DFT results

Q: What does PET-MAD-S 1.6 (machine-learned potential) give for ZnHg5Se5Te [P3, no. 143] ((0001)-plane biaxial strain: +3%, cell clamped out of plane)?
A: The elastic strain energy is 16.23 meV atom⁻¹ and the avg. in-plane stress (+ = tension) is 2.775 GPa.

Task: estimate the HSE06 result for InAlSe2 [I-42d].
Answer: volume 28.1 Å³/atom

Q: What does HSE06 give for Ni2ZrSi2 [I4/mmm, no. 139] ((100) biaxial strain, ε = -1%)?
A: The calculated VBM–CBM gap is 0.00 eV.

Task: estimate the PBEsol result for Cs4TaNb3N8 [P-4].
Answer: calculated lowest direct bandgap 1.957 eV

Measurements on C5H12Cl2N2Pd (P212121) at ambient pressure find a volume of 10.13 Å³/atom (150 K, diffraction).
Task: estimate the rVV10 result for C5H12Cl2N2Pd [P212121] (at 1.5 GPa).
Answer: volume 9.1 Å³/atom

Q: What does r2SCAN give for barium tetragermanate [P321, no. 150] ((11-20) biaxial strain, ε = +1.6%)?
A: The static dielectric constant is 10.6.

Task: estimate the rigid-ion Morse (force field) result for brookite titanium(IV) oxide [Pbca, no. 61] (uniaxially strained by +0.75% along [100]).
Answer: elastic strain energy 0.495 meV atom⁻¹ and uniaxial stress (tension positive) 1.970 GPa

Q: What does PBEsol give for La2STeH2 [P-3m1, no. 164] (uniaxially strained by +3% along [1-100])?
A: The calculated VBM–CBM gap is 1.57 eV.

Task: estimate the SCAN+rVV10 result for Al2Ni2PtCu [Amm2, no. 38].
Answer: N(E) within ~0.2 eV of EF 0.403 states/eV per atom

Q: What does PBEsol give for Zr3Ta3Si4 [Amm2]?
A: The E_form is -0.85 eV/atom.

Task: estimate the r2SCAN result for Ti2Mo5 [I4/mmm].
Answer: N(E) within ~0.2 eV of EF 0.779 states/eV per atom, G_VRH 84.81 GPa, Hill-averaged Young's modulus 224.5 GPa, single-crystal elastic constant C11 383.1 GPa, single-crystal elastic constant C12 137.6 GPa and single-crystal elastic constant C13 135.0 GPa

Q: What does rev-vdW-DF2 give for CuClI [P-1, no. 2] (uniaxially strained by +0.75% along [100])?
A: The volume is 25.8 Å³/atom.

Q: What does optB88-vdW give for TaNb3As2P2 [Cm] (+1.5% biaxial strain in the (001) plane)?
A: The calculated VBM–CBM gap is 0.00 eV.

Task: estimate the HSE06@PBE result for Al5Ga3As8 [P1, no. 1].
Answer: calculated VBM–CBM gap 2.06 eV

Q: What does PET-OMAD-S (machine-learned potential) give for AlIn2P2As [P3m1, no. 156]?
A: The incompressibility is 65 GPa.

Task: estimate the HSE06 result for RuCo4Cu3 [Cm, no. 8].
Answer: N(E) within ~0.2 eV of EF 0.248 states/eV per atom, electron spin polarization in an energy window around EF -4.23 % and maximum spin magnetic moment on a single atom 2.169 μ_B

Task: estimate the r2SCAN result for Cr3Te2Se2 [C2/m, no. 12] (non-spin-polarized).
Answer: volume 18.5 Å³/atom

Task: estimate the SG4 result for Ag8In2SnPbSb4 [Cmmm].
Answer: E_form 0.13 eV/atom

Q: What does LDA give for TlAgO2 [R-3m, no. 166] ((11-20) biaxial strain, ε = +3.6%)?
A: The volume is 16.4 Å³/atom.

Q: What does PBEsol+DMFT give for W3VZr2 [P4/mmm, no. 123]?
A: The largest paramagnetic-state d-shell local moment at long times is 0.213 μ_B, the maximum short-time (τ = 0) d-shell moment is 1.781 μ_B and the ratio of the quasiparticle effective mass to the band mass is 1.046.

Task: estimate the r2SCAN result for kesterite Cu2ZnGeS4 [I-4] (-3% uniaxial strain along [110], other dimensions held).
Answer: avg. NN distance rNN 2.251 Å, shortest Cu nearest-neighbour distance 2.257 Å and largest Cu–ligand distance in the first coordination shell 2.282 Å

Q: What does PET-MAD-S 1.6 (machine-learned potential) give for B2AsBi [R3m, no. 160]?
A: The E_form is 0.44 eV/atom.

Q: What does AM05 give for InPdSr [P-62m, no. 189]?
A: The calculated VBM–CBM gap is 0.00 eV.

In the lab, unstrained SiSe2 (phase not stated) shows a band gap of 2.4 eV.
Task: estimate the PBE0-1/3 result for silicon(IV) selenide [P2_1/c, no. 14] (uniaxially strained by -1% along [010]).
Answer: calculated VBM–CBM gap 4.49 eV

Task: estimate the LDA result for HfAlGe [Cmcm] (-0.75% biaxial strain in the (001) plane).
Answer: volume 17.0 Å³/atom

Task: estimate the HSEsol result for Cd2Na2AsP [P-4m2, no. 115].
Answer: calculated VBM–CBM gap 0.44 eV

When unstrained Al4CO4 (Cmc21) is measured, the volume is 12.46 Å³/atom (diffraction).
Task: estimate the r2SCAN result for aluminium tetraoxycarbide [Cmc2_1, no. 36] ((001) biaxial strain, ε = +2%).
Answer: volume 12.6 Å³/atom

Q: What does HSE06 give for Ti2TaHfO8 [C2/m, no. 12] ((001) biaxial strain, ε = +3%)?
A: The net magnetization is 0.08 μB/atom.

Task: estimate the LDA result for W3NbS5Te3 [P3m1, no. 156].
Answer: calculated VBM–CBM gap 0.00 eV

Q: What does PBEsol give for CuPt5Si [P4/mmm, no. 123] (at the lattice parameters of Pt5AgSi)?
A: The single-crystal elastic constant C33 is 251.3 GPa, the single-crystal elastic constant C44 is 70.26 GPa, the Poisson's ratio νH in the Hill approximation is 0.345, the vL (polycrystal) is 4.151 km s⁻¹, the transverse sound velocity vt of the polycrystalline aggregate is 2.018 km s⁻¹ and the ΘD (elastic) is 271.6 K.

Measurements on CuYSi (P63/mmc) find a volume of 18.49 Å³/atom (diffraction).
Q: What does PBEsol give for CuYSi [P4/nmm, no. 129]?
A: The volume is 17.8 Å³/atom.

Task: estimate the HSE06 result for Ba3As2O8 [R-3m, no. 166] (at the lattice parameters of Ba3Nb2O8).
Answer: avg. NN distance rNN 1.916 Å and average As-site bond length (4 nearest neighbors) 1.707 Å